| crystal | space group | system | measured | method | remark | result |
|---|---|---|---|---|---|---|
| wurtzite CuCl | P63mc | - | CuCl (F-43m): hole mass = 2 m_e (experimental value from a literature table) | PBE+D3(BJ) | - | hole mass (harmonic mean over directions) 0.783 m_e |
| CaMg2Sb2 | C2/m | - | CaMg2Sb2 (P-3m1): volume = 28.51 Å³/atom (diffraction) | AM05 | - | volume 28.2 Å³ per atom |
| CuAu-ordered InGaSb2 | P-4m2, no. 115 | - | - | DFT-LDA | - | energy of formation -0.11 eV per atom |
| half-Heusler TaFeSb | - | - | - | TPSS | - | elastic constant C44 80.05 GPa; Poisson's ratio (Hill average) 0.284; longitudinal speed of sound in a polycrystal 5.215 km/s; transverse speed of sound in a polycrystal 2.864 km/s; elastic Debye temperature 368.0 K |
| O3-NaScO2 | - | (0001) plane strained biaxially by -1% | - | PW91 | - | mean electron mass 1.15 electron masses |
| CdPbSe2 | P-4m2, no. 115 | - | - | DFT (PBEsol) | - | energy of formation -0.38 eV per atom |
| B1 PbSe | - | (001) plane strained biaxially by -0.8% | unstrained PbSe (Fm-3m): zone-centre TO phonon = 44 cm⁻¹ (300 K) | DFT (PBEsol) | without LO-TO splitting | top optical phonon 61 cm⁻¹ |
| cristobalite-type BPO4 | I-4, no. 82 | (100) plane strained biaxially by +1% | unstrained BPO4 (I-4): volume = 10.38 Å³/atom (diffraction) | DFT (PBEsol) | - | volume 10.9 Å³ per atom |